DFT results

Crystal	Space group	System	Functional	Remark	Result	experiment
Cl1 Cs1 F6	R-3	-	PBEsol+D3(BJ)	-	mean electronic relative permittivity 2.424; long-wavelength refractive index (mean over directions) 1.557; birefringence (extraordinary less ordinary index) 0.021	-
Au1 Sr2	Fm-3m	-	PBEsol	-	volume 36 Å³ per atom	-
Hf1 Mo1 Si1	P-62m	-	r2SCAN	-	volume 16 Å³ per atom	-
ordered AgSn0.5Ge0.5Te2	Fmm2	-	optB88-vdW	-	formation energy 0.0 eV per atom	-
Ag2 Au1 Pd5	P2/m	-	r2SCAN	-	volume 16 Å³ per atom	-
Ba2 O5 Y2	C2/m	-1.5% uniaxial deformation along [100]	r2SCAN	-	lowest optical phonon at the zone centre (negative if imaginary) 87.52 cm⁻¹; mean electronic relative permittivity 3.923; long-wavelength refractive index (mean over directions) 1.981	-
Al1 Au1 In4 Se8	P-42m	-	r2SCAN	doubtful	hole mass (harmonic mean over directions) 0.973 m_e	-
Al2 In1 N3	P-3m1	under 1.5 GPa pressure	PET-MAD-S 1.6 (machine-learned potential)	-	volume 10 Å³ per atom	-
InCu3O2	R-3m	-	BLYP	doubtful: it includes the strain energy of another functional's geometry	formation energy -0.6 eV per atom	-
Au3 Cu1 Sc1 Sn1	R3m	-	PET-MAD-S 1.6 (machine-learned potential)	-	volume 18 Å³ per atom	-
Cl1 La2 N1	R-3m	-	LAK	-	density of states within about 0.2 eV of the Fermi level 0.264 states/eV per atom; mean Fermi velocity 3.893 10⁵ m/s	-
CO2	P42/mnm	at 2 GPa	rVV10	-	lowest optical phonon at the zone centre (negative if imaginary) 127.6 cm⁻¹	-
Al3 Ga1 N3 P1	Amm2	-	HSE06	doubtful: it includes the strain energy of another functional's geometry	formation energy -0.9 eV per atom	-
Ge3 S3 Se2 Sn3 Te1	Cm	-	PET-MAD-S 1.6 (machine-learned potential)	-	formation energy -0.3 eV per atom	-
Mg1 Si2 Sr1 Zn1	I-4m2	-	PBEsol	-	elastic constant C33 114.2 GPa; elastic constant C44 46.91 GPa; Drude plasma energy (mean over directions) 3.056 eV; Drude plasma energy (in the basal plane) 3.108 eV; Drude plasma energy (along c) 2.950 eV; resistivity times mean free path, ρλ (mean over directions) 30.42 10⁻¹⁶ Ω m²	-
Pt1 S3 Te1 Zr1	P3m1	-	optB88-vdW	-	volume 23 Å³ per atom	-
PbPtS3Se	C2/m	-	revM11	-	theoretical band gap 4.6 eV	-
Ge1 O4 Ti1	I-4m2	-	SG4	without LO-TO splitting	highest zone-center phonon 741 cm⁻¹	-
Al5 As7 In2	R3m	cell parameters taken from In2Al5P7	Hartree-Fock	-	theoretical band gap 6.6 eV	-
ordered In0.5Al0.5BP2	Pmm2	-	GW (G₀W₀@r2SCAN)	-	theoretical smallest direct gap 1.284 eV	-
AlSc2Hf	P4/mmm	-	HSE06	-	formation energy -0.2 eV per atom	-
Bi2 Cl1 In1 Te4	C2/m	-	MS-PBEl	doubtful: it includes the strain energy of another functional's geometry	formation energy -0.3 eV per atom	-
KYSeTe	R3m	-	LDA	-	volume 30 Å³ per atom	-
Pd1 Pt1 Te10	P-1	-	PET-OMat-S (machine-learned potential)	-	formation energy -0.2 eV per atom	-
F4 Fe1 Li1	Cmmm	-0.8% uniaxial deformation along [100]	r2SCANh	-	magnetic moment 0.0 μB per atom	-
Ag2 As3 Cu1 Sr3	R32	under 2 GPa pressure	r2SCAN	-	lattice constant a 7.553 Å; lattice constant c 12.89 Å; density 6.001 g/cm³; mean distance to the nearest neighbour 2.719 Å; shortest distance from Ag to its first shell of neighbours 2.585 Å; longest distance from Ag to its first shell of neighbours 2.585 Å	-
LiSrP	P-6m2	+1.2% biaxial strain in the (11-20) plane	CHGNet 0.3.0 (machine-learned potential)	-	lowest optical phonon at the zone centre (negative if imaginary) 106.2 cm⁻¹	-
In2Si2O7	C2/m	-	r2SCAN	-	volume 12 Å³ per atom	volume = 11.89 Å³/atom (300 K, diffraction)
Br3 Cl2 In4 Tl1	C2/m	-	PBEsol	-	bulk modulus 21 GPa	-
Au1 Zn1 Zr2	P4/mmm	-	HSE12s	-	volume 19 Å³ per atom	-
Sr2CoO2Cl2	I4/mmm	-	HSE06	-	volume 18 Å³ per atom	-
Hg1 Mg2 O3	I4/mmm	-	r2SCAN	-	volume 12 Å³ per atom	-